Simulation summary

PdPb2, (100) film, about 14 Å thick / TM / work function 3.78 eV
Mg2La3Au3Sn (Amm2), Ga at the Mg position, 1 in 8 / r2SCAN / density of states within about 0.4 eV of the Fermi level 0.582 states/eV per atom
HfZr2MoC4 (R3m) / N12 / density of states within about 0.2 eV of the Fermi level 0.246 states/eV per atom
In3BiTe4 (I4/mmm), (100) slab, 6.2 Å film / r2SCAN (remark: doubtful) / work function 4.26 eV
SrTaIr (P4/nmm), (100) surface, 11.3 Å film / r2SCAN / work function 3.18 eV
BaMgF4 (barium magnesium fluoride) (Cmcm), Au at the Mg position, 1 in 4 / HISS / computed widest gap near the Fermi level 4.367 eV / computed gap between filled and empty levels 4.367 eV / net spin moment of the cell 1 μB / largest spin moment on one atom 0.697 μB; vs observed: undoped BaMgF4 (Cmc21): optical gap 9.5 eV (absorption onset from transmission and excitation spectra)
CaSiN2 (I-42d), Sb substituting for Si, 1 in 16 / OFR2 / net spin moment of the cell 1 μB / largest spin moment on one atom 0.146 μB
SrAg2Te2 (C2/c), (010) surface, 8.8 Å film / HSE06 / ionization energy 4.28 eV